With HSE06 hybrid DFT, we obtain for BeHgS3Zn (100) (Imm2) (thickness t = 3.7 Å) a theoretical energy band gap of 2.80 eV. Calculations on an yttrium dopant on a scandium site in Al2Sc (P63/mmc) (1/12 substitution) with HSE06 hybrid DFT yield a N(E) within ~0.4 eV of E_F of 0.462 states/eV per atom. With PET-MAD-S 1.6 (machine-learned potential), we obtain for Al3Au2Hf3Rh (P-62m) a lowest zone-centre optic mode frequency (negative when imaginary) of 101.8 cm-1. With HSE06 hybrid DFT, we obtain for the (110) surface of Au5Cu (P4/mmm) (4.0 Å film) (remark: doubtful: it includes the strain energy of another functional's geometry) a surface energy per unit area of 1.06 J/m^2. Calculations on a cadmium dopant on a rhodium site in Rh3W (P63/mmc) (1/18 substitution) with r2SCAN meta-GGA yield a substitutional energy of 1.65 eV. With HSE06+D3(BJ), we obtain for Ca substituting for Mo in 2H-MoSe2 (P63/mmc) (5.56% Ca) (remark: doubtful: the moment doesn't fit the electron count, so bands are partly filled on this k-mesh) a theoretical widest band gap in the vicinity of the Fermi level of 0.216 eV, a theoretical HOMO-LUMO gap of 0.000 eV, a total magnetic moment per cell of 1.006 μB and a largest local spin magnetic moment μ_spin of 0.183 μB. As measured, undoped MoSe2 (layer-type, P63/mmc) has a band gap of 1.1 eV. Calculations on AlAs2Ga5P4 (Pm) with optB86b-vdW (remark: doubtful: it includes the strain energy of another functional's geometry) yield a ΔE_f of -0.40 eV/atom. With HSE06 hybrid DFT, we obtain for a neutral manganese vacancy in wurtz-stannite Cu2MnS4Si (relative to the pure elements, supercell of 32 atoms) (remark: doubtful: it includes the strain energy of another functional's geometry) a formation energy E_f of 3.93 eV. Calculations on a (111)-cut slab of vanadium (thickness ≈ 8 Å, W substituted for the outermost V) with r2SCAN meta-GGA yield a N(E) within ~0.2 eV of E_F of 1.049 states/eV per atom. With HSE06 hybrid DFT, we obtain for Al3FeSc4 (110) (P4/mmm) (thickness t = 9.1 Å) (remark: doubtful) a work function φ of 3.81 eV. Calculations on Al4CoCuNi2 (P4mm) with HLE17 yield a N(E) within ~0.4 eV of E_F of 0.292 states/eV per atom, an electron spin polarization in an energy window around E_F of 4.11 % and a largest local spin magnetic moment μ_spin of 0.754 μB. Calculations on Mg2ZnNiF8 (P-1) with GGA-PBEsol yield a largest local spin magnetic moment μ_spin of 1.704 μB. Calculations on Al3GaInO8 (Cm) with GGA-PBEsol yield a ΔE_f of -2.38 eV/atom. With mBEEF, we obtain for a strontium dopant on a barium site (site 2 of 2) in Ba3BiO9Sc2 (P-3m1) (1/6 substitution) a N(E) within ~0.4 eV of E_F of 0.614 states/eV per atom. With SevenNet-l3i5 (machine-learned potential), we obtain for AlCaNi (Pbcm) a lowest zone-centre optic mode frequency (negative when imaginary) of 48.76 cm-1. Calculations on Se5SrY4 (R-3m) with GGA-PBEsol yield a N(E) within ~0.4 eV of E_F of 0.406 states/eV per atom, a shear modulus (VRH average) of 33.80 GPa, an isotropic Young's modulus in the Voigt–Reuss–Hill (VRH) scheme of 88.29 GPa, a second-order elastic constant C11 of 118.9 GPa, a second-order elastic constant C12 of 47.20 GPa and a second-order elastic constant C13 of 61.22 GPa. With r²SCAN+D4, we obtain for neutral antisite selenium on the tellurium sublattice in Hg2Se3TeZn2 (P-4m2) (relative to the pure elements, supercell of 32 atoms) a formation energy E_f of -0.28 eV. With r2SCAN meta-GGA, we obtain for MnRu5Ga4 (P4/mmm) a unit cell dimension a of 2.997 Å, a lattice parameter c of 14.96 Å, a volumetric mass density of 10.37 g/cm³, a nearest-neighbor distance averaged over all atoms of 2.584 Å and a minimum distance between any two atoms of 2.579 Å. Calculations on AlF6K2 (P-3m1) with PET-MAD-S 1.6 (machine-learned potential) yield a shear modulus (VRH average) of 16.67 GPa, an isotropic Young's modulus in the Voigt–Reuss–Hill (VRH) scheme of 43.36 GPa, a second-order elastic constant C11 of 65.40 GPa, a second-order elastic constant C12 of 23.09 GPa, a second-order elastic constant C13 of 26.11 GPa and a second-order elastic constant C33 of 47.38 GPa. Calculations on CrLiS2 (C2/m) with DD-r²SCANH yield a theoretical widest band gap in the vicinity of the Fermi level of 2.151 eV, a theoretical HOMO-LUMO gap of 2.151 eV and a largest local spin magnetic moment μ_spin of 2.795 μB. In the lab, CrLiS2 (P-3m1) shows an ordered moment of 2.26 μB (for Cr, powder neutron diffraction). Calculations on a (10-11)-cut slab of As2LaZn2 (ca. 10 Å thick, in the ordered crystal's own setting, outermost Zn sites occupied by Ga) with GGA-PBEsol yield a N(E) within ~0.2 eV of E_F of 0.261 states/eV per atom. With r²SCAN+SOC, we obtain for Ba3Ga2Si4 (001) (C2/m) (thickness t = 8.8 Å) (remark: doubtful: it includes the strain energy of another functional's geometry) a surface energy per unit area of 0.56 J/m^2. With r2SCAN meta-GGA, we obtain for Ni2PPd (001) (Cmcm) (thickness t = 13.0 Å) a nearest-neighbor distance averaged over all atoms of 2.249 Å, a z_max − z_min of the slab's atomic positions of 11.89 Å and a minimum distance between any two atoms of 2.146 Å. With MGGAC, we obtain for Al5CaNiPd (100) (Imm2) (thickness t = 9.8 Å) a work function φ of 4.20 eV. Calculations on the (11-20) surface of Ac2S2Te (P-3m1) (4.8 Å film) with r²SCAN+D4 yield an electron affinity of 2.39 eV. Calculations on Sn6B3O9BrCl2 (R3) with LAK yield an electron effective mass m* of 0.90 m_0. Calculations on BaGaIr2Sn (100) (P4/nmm) (thickness t = 8.9 Å) with r²SCAN+SOC yield a theoretical energy band gap of 0.00 eV. Calculations on the (110) surface of Zr2NbAg (P4/mmm) (9.6 Å film) with r²SCAN+D3(BJ) (remark: doubtful) yield a N(E) within ~0.2 eV of E_F of 1.141 states/eV per atom. Calculations on calcium fluoride (Fm-3m) with PET-MAD-S 1.6 (machine-learned potential) yield a cell volume per atom of 13.5 Å³ per atom. Experiment gives it a volume of 13.58 Å³/atom (diffraction). With HSE06 hybrid DFT, we obtain for BeS4Zn3 (P-43m) a ΔE_f of -0.98 eV/atom. With DFT-LDA, we obtain for a (010) film of Cs2HOCl (about 9 Å thick (on the ordered crystal's own axes), with Tl for the outermost Cs) an ionization potential (IP) of 4.80 eV. Calculations on La3RhAl3Ge2 (P-62m) with r²SCAN+D3(BJ)-ATM+SOC (remark: doubtful: it includes the strain energy of another functional's geometry) yield a ΔE_f of -0.85 eV/atom.